First-principles data

1. hexagonal Li1 Pb1 Yb1 (P-6m2): r²SCAN K 38.4 GPa
2. La5RhGe2 (Pbam): r²SCAN K 48.9 GPa
3. orthorhombic Se2 Sn1 Sr1 (Pmc2_1): r2SCAN+rVV10 K 37.8 GPa
4. monoclinic In2 Te3 (C2/m): r2SCAN+rVV10 K 17.5 GPa
5. trigonal S2 Se1 Te1 W2 (P3m1): r2SCAN+rVV10 K 39.5 GPa
6. hexagonal Ag1 C3 Ti4 (P6_3/mmc): r²SCAN K 167 GPa
7. orthorhombic Al2 Ge1 S4 (Cccm): r²SCAN K 45.6 GPa
8. tetragonal Cu1 La2 Sc1 (P4mm): r²SCAN K 36.1 GPa
9. cubic Bi6 O19 Sr4 (I23): r²SCAN K 54.5 GPa
10. monoclinic ordered Sb2Te1.5Se1.5 (Cm): r2SCAN+rVV10 K 28.1 GPa
11. orthorhombic Al1 Ba4 O8 Sb1 (Cmmm): r²SCAN K 104 GPa
12. orthorhombic In2 S4 Yb1 (Cccm): r²SCAN K 40.3 GPa
13. orthorhombic Na2 O6 Si2 Zn1 (Fdd2): r²SCAN K 61.2 GPa
14. trigonal As1 Ga1 Se1 Si1 (P3m1): r2SCAN+rVV10 K 24.6 GPa
15. SrTiAsF (P4/nmm): r²SCAN K 66.3 GPa
16. tetragonal Ca2 Co1 Sn8 (P4/mmm): r²SCAN K 52.0 GPa
17. monoclinic Au1 O3 Y1 (P2_1/m): r²SCAN K 102 GPa
18. rhombohedral In1 Ni3 S2 Sn1 (R-3m): r²SCAN K 79.7 GPa
19. tetragonal In4 Pd3 Rh1 (P4/mmm): r²SCAN K 141 GPa
20. orthorhombic La5 Mg1 Zn6 (Immm): r²SCAN K 44.5 GPa
21. Y3Sc3IrTe2 (P-62m): r²SCAN K 70.3 GPa
22. rhombohedral ordered Hf0.75Ti0.25S2 (R-3m): r2SCAN+rVV10 K 28.7 GPa
23. triclinic Br1 Mo1 O4 Tb1 (P-1): r²SCAN K 55.5 GPa
24. monoclinic F7 In1 Sn1 (P2_1/c): r²SCAN K 55.2 GPa
25. Cu15Ti2V3S20 (P-42m): r²SCAN K 42.5 GPa
26. monoclinic In3 Pd4 Ti2 (C2/m): r²SCAN K 118 GPa
27. monoclinic C2H10Ce2F10N2 (C2/c): r2SCAN+rVV10 K 52.0 GPa
28. hexagonal C2 Cu1 Hf4 S1 (P-6m2): r²SCAN K 159 GPa
29. γ-Hf(H2PO4)(PO4)·2H2O: r2SCAN+rVV10 K 24.5 GPa
30. tetragonal ordered Ba0.1875Sr0.0625Ca0.75 (P4/mmm): r²SCAN K 13.6 GPa
31. CuSbS2 (Pnma): r2SCAN+rVV10 K 28.4 GPa [observed: bulk modulus 49 GPa (single crystal, synchrotron single-crystal XRD in neon)]
32. tetragonal Ba1 Cu2 F2 S2 Sr1 (P4mm): r²SCAN K 70.1 GPa